C in Fd-3m
functional: rSCAN
cell volume per atom: 5.6 A^3/atom
observed: volume = 5.67 Å³/atom (diffraction)

SrLaCuO4 in I4mm
functional: MS2
density of electronic states g(E) within roughly 0.4 eV on either side of the Fermi level: 0.239 states/eV per atom

NaSb in P2<sub>1</sub>/c
functional: DFT-PBEsol
remark: doubtful: it includes the strain energy of another functional's geometry
ΔE<sub>f</sub>: -0.32 eV per atom
observed: formation enthalpy = -64 kJ/mol, or -0.33 eV/atom (298 K, thermochemical tables)

SrIn2 in Cmcm, Ca substituting for Sr, 1 in 8
functional: DFT-PBE
density of electronic states g(E) within roughly 0.4 eV on either side of the Fermi level: 0.195 states/eV per atom

SnGe2SeTe2 in P3m1
functional: DFT-PBEsol
Hill-averaged shear modulus G<sub>H</sub>: 28.78 GPa
Hill Young's modulus E<sub>H</sub>: 71.04 GPa
elastic modulus C<sub>11</sub>: 100.0 GPa
elastic modulus C<sub>12</sub>: 21.71 GPa
elastic modulus C<sub>13</sub>: 29.28 GPa

AuCuSn<sub>8</sub>(010) surface in C222, 17.7 Å thick film
functional: DFT-PBE
remark: doubtful
density of electronic states g(E) within roughly 0.2 eV on either side of the Fermi level: 0.517 states/eV per atom

HfZr<sub>2</sub>Se<sub>6</sub> in R-3, sheet, 1L
functional: DFT (LDA)
electron affinity χ: 5.34 eV

Hf4N3 in I4/mmm, P substituting for N (site 1 of 2), 16.7% P
functional: DFT-PBEsol
unit-cell parameter a: 4.602 Å
lattice constant c: 9.227 Å
average distance from the impurity site to the 6 nearest atoms: 2.435 Å
ΔV<sub>atom</sub>/V<sub>atom</sub>: 7.936 %